According to r²SCAN+rVV10, Mo2(OH)Cl5 in Pm has a largest atomic moment of 1.13 μB and a magnetisation of 0.25 T.
At the r2SCAN level, MnIF7 in C2/m shows a largest atomic moment of 4.03 μB, a magnetisation of 0.00 T and a lead of parallel spins over the best other order of -15 meV per magnetic atom.
According to r²SCAN+U, MnCrGeO6 in Amm2, #38 has a largest atomic moment of 2.59 μB, a magnetisation of 0.28 T, a size of the spin polarisation at Fermi level of 100 % and a lead of parallel spins over the best other order of -7 meV per magnetic atom.
At the r2SCAN level, Ta3FeC3 in P4/nmm, #129 shows a largest atomic moment of 2.58 μB, a magnetisation of 0.00 T, a size of the spin polarisation at Fermi level of 0.0 % and a lead of parallel spins over the best other order of -6 meV per magnetic atom.
According to r²SCAN+rVV10, manganese chromate in I41md, #109 has a largest atomic moment of 2.52 μB, a magnetisation of 1.05 T, a size of the spin polarisation at Fermi level of 100 % and a lead of parallel spins over the best other order of 16 meV per magnetic atom. In experiments on Mn0.5Cr0.5O2 (alloy, orthorhombically distorted rutile, CaCl2 type, Pnnm), the saturation moment per atom is 0.107 μB.
According to r2SCAN, CuNiMn6O12 in P1, #1 has a largest atomic moment of 3.79 μB, a magnetisation of 0.03 T, a size of the spin polarisation at Fermi level of 4 % and a lead of parallel spins over the best other order of -47 meV per magnetic atom.
According to r2SCAN, Cr3FeB2 in F222, #22 has a largest atomic moment of 2.28 μB, a magnetisation of 0.48 T, a size of the spin polarisation at Fermi level of 23 % and a lead of parallel spins over the best other order of -1 meV per magnetic atom.
At the r²SCAN+rVV10 level, NiAs2O6 in P-31m, #162 shows a largest atomic moment of 1.70 μB, a magnetisation of 0.00 T and a lead of parallel spins over the best other order of -11 meV per magnetic atom. In experiments on it, the ordered moment is 2.11 μB (for Ni, neutron powder diffraction).